Calculated properties

According to DFT (PBEsol), NiGaSb in R-3m has a wavenumber of the lowest-lying optical phonon at the Brillouin zone centre (negative if imaginary) of 70.21 cm⁻¹, a phonon contribution to the basal-plane electrical resistivity at 300 K of 15.18 μΩ·cm, a phonon-limited resistivity along the c axis at 300 K of 14.81 μΩ·cm, an electron-phonon interaction constant lambda of 0.429 and an average distance an electron travels between collisions at 300 K of 8.261 nm.

According to PET-OMat-S (machine-learned potential), HfGeS in P4/nmm has an atomic volume of 17.5 Å³ per atom. As measured, it has a volume of 17.25 Å³/atom (diffraction).

At the MACE-MPA-0 (machine-learned potential) level, HfRuCoAl in F-43m shows an aggregate compressional wave velocity VP of 5.513 km/s, an aggregate shear-wave velocity VS of 3.022 km/s and a ΘD (elastic) of 410.7 K.

According to DFT-LDA, Sn2SeTe in Pmmn (in the Pb2SeTe lattice) has a calculated band-gap energy of 0.00 eV.

According to AM05, Hg3NI3 in Pm has a wavenumber of the lowest-lying optical phonon at the Brillouin zone centre (negative if imaginary) of 11.88 cm⁻¹.

According to GFN1-xTB (tight binding), WNb3SSe7 in P3m1 (remark: doubtful: it relaxed to a cell whose proportions differ from the given one's by over 8%) has a mean density of states in a window of roughly ±0.4 eV centred on EF of 0.842 states/eV per atom.

According to r2SCAN meta-GGA, Y2SiAlC in P4/mmm has a mean density of states in a window of roughly ±0.2 eV centred on EF of 0.434 states/eV per atom.

At the r2SCAN+D3(BJ) level, Be2Br3I in Cm (remark: without LO-TO splitting) shows a highest-frequency Γ mode without LO–TO splitting of 576 cm⁻¹.

According to DFT (PBEsol), V2Mn in I4/mmm has a compression modulus of 241 GPa.

At the optPBE-vdW level, Ti3TaGe2 in P-3m1 shows an E_form of -0.47 eV atom⁻¹.

According to TPSS, Ni2Ga2Al in P-3m1 (-0.5% biaxial strain in the (0001) plane) has a mean density of states in a window of roughly ±0.2 eV centred on EF of 0.271 states/eV per atom.

According to HSEsol, Mo2NiGa in F-43m (on the lattice of Fe2NiGa) (remark: without LO-TO splitting) has a highest-frequency Γ mode without LO–TO splitting of 325 cm⁻¹.